Within PET-MAD-S 1.6 (machine-learned potential), AgInTe2 in P-4m2, #115 (at 1.5 GPa) (remark: without LO-TO splitting) is found to have an ω_max(Γ) of 179 cm^-1. Measurements on AgInTe2 (I-42d) at ambient pressure find a highest zone-centre phonon of 168 cm⁻¹ (far-infrared reflectivity).

Within DFT-r2SCAN, rock salt LiCl (+4.5% biaxial strain in the (110) plane, other dimensions held) (remark: without LO-TO splitting) is found to have an ω_max(Γ) of 151 cm^-1. Experimentally, LiCl (Fm-3m) has a highest zone-centre phonon of 201 cm⁻¹ (film, far-infrared transmission).

SiPSe3 in P21/c, #14 was studied in PET-OMAD-S (machine-learned potential) (remark: without LO-TO splitting), where its ω_max(Γ) equals 463 cm^-1.

hexagonal perovskite RbNiCl3 (-2% biaxial strain in the (0001) plane) was studied in DFT-PBEsol (remark: without LO-TO splitting), where its ω_max(Γ) equals 298 cm^-1.